Compound	Space group	System	expt.	Theory	V/N [Å³ per atom]
BaPb2 intermetallic	P-3m1, trigonal	-	-	vdW-DF2	42
vanadium molybdenum boride VMoB3	C2/m, monoclinic	2/2 SL	-	MACE-MPA-0 (machine-learned potential)	9
cesium bismuth telluride CsBiTe2	R3m, rhombohedral	-	-	rMS-RPBEl	43
hafnium tungsten silicide HfWSi	Pnma, orthorhombic	-	-	AM05	16
LaCoIn2Bi intermetallic	P4/mmm, tetragonal	-	-	DFT-LDA	24
CoAg2NiAl4	Pmmm	-	-	GGA-PBEsol	14
ordered Al0.5In0.5Se	P4/mmm, tetragonal	1/1 SL	-	MACE-MPA-0 (machine-learned potential)	23
ZrNb2Cd intermetallic	P4_2/mmc, tetragonal	-	-	r²SCAN	20
SnTeSe	P3m1, trigonal	3/3 SL	-	rev-vdW-DF2	28
strontium nickel sulfide SrNiS3	P6_3/mmc, hexagonal	-	-	GGA-PBEsol	19
Hf2NiCu3Ga2	P3m1	-	-	r²SCAN	15
BaPt2Cu2Au	Cccm	-	-	HSE	19
D019 WIr3	P6_3/mmc, hexagonal	-	volume = 14.35 Å³/atom (diffraction)	MACE-MPA-0 (machine-learned potential)	15
fluorite-type PtAl2	Fm-3m	-	volume = 17.20 Å³/atom (diffraction)	GGA-PBEsol	17
TiMoCN	P-3m1, trigonal	-	-	GGA-PBEsol	10
Pt2Ge2TeSe	P2_1, monoclinic	4/4 SL	-	r²SCAN	20